* rhombohedral La2MnNiO6 (space group R-3): r²SCAN+rVV10 computed maximum gap around the Fermi energy 1.649 eV, computed highest occupied to lowest unoccupied eigenvalue gap 1.649 eV [measured: La2MnNiO6 (P21/c): band gap = 1.4 eV]
* SnGe₃Si₁₀ (space group Cm, monoclinic): HSE06 computed maximum gap around the Fermi energy 0.815 eV, computed highest occupied to lowest unoccupied eigenvalue gap 0.815 eV